[HSE06] HfTa3P4 (Pm-3m): volume = 16.3 Å³ per atom
[PET-OMAD-S (machine-learned potential)] LaInS2 (Amm2): volume = 23.1 Å³ per atom
[TM] tetragonal Pt2Si: volume = 15.3 Å³ per atom [experiment: volume 15.49 Å³/atom (diffraction)]
[PET-OMat-S (machine-learned potential)] SrCdAg5 (I-4m2, tetragonal): volume = 21.6 Å³ per atom
[PBEsol] Li2CdI4 (P-42m, tetragonal): volume = 35.4 Å³ per atom
[SevenNet-0 (machine-learned potential)] orthorhombic LaScO3 (Pnma): volume = 13.6 Å³ per atom [experiment: volume 13.31 Å³/atom (diffraction)]
[r2SCAN] 2H-BaNiO3 (P6_3/mmc, hexagonal), -1% [0001] uniaxial strain: volume = 13.1 Å³ per atom [experiment: unstrained BaNiO3 (P63/mmc): volume 13.20 Å³/atom (diffraction)]
[rVV10] Te3SeO8 (Ama2, orthorhombic): volume = 16.2 Å³ per atom [experiment: Te3SeO8 (P-1): volume 14.64 Å³/atom (diffraction)]
[r2SCAN] SrPt2Cd3 (P6/mmm, hexagonal): volume = 22.0 Å³ per atom
[PBEsol] Cd3Y6Al2In (Immm, orthorhombic): volume = 24.4 Å³ per atom
[PET-OMAD-S (machine-learned potential)] Ca2Ge2PAs3 (C2, monoclinic): volume = 24.4 Å³ per atom
[HSE03] β1-Ni3Si, +2% [110] uniaxial strain: volume = 10.5 Å³ per atom